Calculated properties

| formula | symmetry | theory | remark | result | measured |
|---|---|---|---|---|---|
| NaGdO<sub>2</sub> | No. 166 | DFT (r2SCAN) | - | max. atomic moment 6.86 μB; magnetization 0.00 T; FM stabilisation energy against the most favourable competing order -5 meV per magnetic atom | - |
| UOs<sub>2</sub> | No. 194 | DFT (r2SCAN) | - | max. atomic moment 1.81 μB; magnetization 0.38 T; spin polarization ratio at the Fermi energy (absolute value) 12 %; FM stabilisation energy against the most favourable competing order 31 meV per magnetic atom | - |
| Ca6Ag2Hg | Immm | DFT (r2SCAN) | - | max. atomic moment 0.15 μB; magnetization 0.02 T; spin polarization ratio at the Fermi energy (absolute value) 9 % | - |
| Sc<sub>2</sub>MgN | No. 194 | DFT (r2SCAN) | - | max. atomic moment 0.18 μB; magnetization 0.00 T; spin polarization ratio at the Fermi energy (absolute value) 0.00 %; FM stabilisation energy against the most favourable competing order -5 meV per magnetic atom | - |
| Sr<sub>15</sub>Cu<sub>8</sub>MgIr<sub>8</sub>O<sub>48</sub> | No. 1 | r²SCAN+U | - | max. atomic moment 1.14 μB; magnetization 0.05 T; FM stabilisation energy against the most favourable competing order -30 meV per magnetic atom | - |
| TiV3O9 | C2/m | r²SCAN+U | the magnetic order is undecided | max. atomic moment 0.69 μB | - |
| Fe<sub>4</sub>Ni<sub>15</sub>Sn | No. 83 | DFT (r2SCAN) | - | max. atomic moment 3.20 μB; magnetization 1.16 T; spin polarization ratio at the Fermi energy (absolute value) 51 %; FM stabilisation energy against the most favourable competing order 52 meV per magnetic atom | - |
| Sr2FeWO6 | P21/c | r²SCAN+U | - | max. atomic moment 3.45 μB; magnetization 0.00 T; FM stabilisation energy against the most favourable competing order -8 meV per magnetic atom | ordered moment 3.86 μB (for Fe, 10 K, neutron powder diffraction) |
| orthorhombic CaVO<sub>3</sub> | - | DFT (r2SCAN) | the magnetic order is undecided | max. atomic moment 0.81 μB; magnetization 0.22 T; spin polarization ratio at the Fermi energy (absolute value) 100 %; FM stabilisation energy against the most favourable competing order 4 meV per magnetic atom | - |
| Hg7Cd24PdTe32 | P2 | r²SCAN+rVV10 | - | max. atomic moment 0.66 μB; magnetization 0.00 T; FM stabilisation energy against the most favourable competing order -10 meV per magnetic atom | - |
| LiNiSnO4 | Imma | hybrid DFT (HSE06) | the magnetic order is undecided | max. atomic moment 0.89 μB; magnetization 0.15 T; FM stabilisation energy against the most favourable competing order 0.0 meV per magnetic atom | - |
| PtAl<sub>35</sub>N<sub>36</sub> | No. 156 | DFT (r2SCAN) | - | max. atomic moment 0.32 μB | - |
| FeIr<sub>5</sub> | No. 65 | revTPSS | - | max. atomic moment 2.59 μB; magnetization 0.00 T; spin polarization ratio at the Fermi energy (absolute value) 0.00 %; FM stabilisation energy against the most favourable competing order -133 meV per magnetic atom | - |
| CrPt<sub>5</sub> | No. 65 | DFT (r2SCAN) | - | max. atomic moment 2.99 μB; magnetization 0.00 T; spin polarization ratio at the Fermi energy (absolute value) 0.00 %; FM stabilisation energy against the most favourable competing order -25 meV per magnetic atom | - |
| Ce2 S1 Se1 | P4/mmm | r²SCAN+rVV10 | the magnetic order is undecided | max. atomic moment 1.04 μB; magnetization 0.00 T; spin polarization ratio at the Fermi energy (absolute value) 0.00 % | - |
| SrCoAsH | P4/nmm | DFT (r2SCAN) | the magnetic order is undecided | max. atomic moment 0.62 μB; magnetization 0.10 T; spin polarization ratio at the Fermi energy (absolute value) 35 %; FM stabilisation energy against the most favourable competing order 0.0 meV per magnetic atom | - |
| CrUSe4 | P21/m | r²SCAN+rVV10 | - | max. atomic moment 2.89 μB; magnetization 0.00 T; spin polarization ratio at the Fermi energy (absolute value) 0.00 %; FM stabilisation energy against the most favourable competing order -5 meV per magnetic atom | - |
| Rb<sub>16</sub>MgFe<sub>15</sub>F<sub>48</sub> | No. 69 | r²SCAN+U | - | max. atomic moment 3.46 μB; magnetization 0.04 T; FM stabilisation energy against the most favourable competing order -31 meV per magnetic atom | - |
| Re<sub>2</sub>Fe<sub>7</sub> | No. 164 | DFT (r2SCAN) | - | max. atomic moment 2.79 μB; magnetization 1.87 T; spin polarization ratio at the Fermi energy (absolute value) 30 %; FM stabilisation energy against the most favourable competing order 18 meV per magnetic atom | - |
| Sc<sub>4</sub>CoAs | No. 124 | DFT (r2SCAN) | - | max. atomic moment 1.04 μB; magnetization 0.00 T; spin polarization ratio at the Fermi energy (absolute value) 0.00 % | - |
| LiCr(CO<sub>3</sub>)<sub>2</sub> | No. 148 | r²SCANh | the magnetic order is undecided | max. atomic moment 2.47 μB; magnetization 0.39 T; FM stabilisation energy against the most favourable competing order 0.0 meV per magnetic atom | - |
| GdCo<sub>2</sub>Si<sub>2</sub> | No. 139 | DFT (r2SCAN) | - | max. atomic moment 7.11 μB; magnetization 0.00 T; spin polarization ratio at the Fermi energy (absolute value) 0.00 %; FM stabilisation energy against the most favourable competing order -32 meV per magnetic atom | - |
| ordered Hf<sub>0.25</sub>Ti<sub>1.75</sub>Si<sub>2</sub>O<sub>7</sub> | No. 5 | r²SCAN+U | the magnetic order is undecided | max. atomic moment 1.37 μB; magnetization 0.05 T; FM stabilisation energy against the most favourable competing order -5 meV per magnetic atom | - |
| Ag<sub>7</sub>Mg(P<sub>2</sub>O<sub>7</sub>)<sub>4</sub> | No. 5 | DFT (r2SCAN) | the magnetic order is undecided | max. atomic moment 0.46 μB; magnetization 0.02 T | - |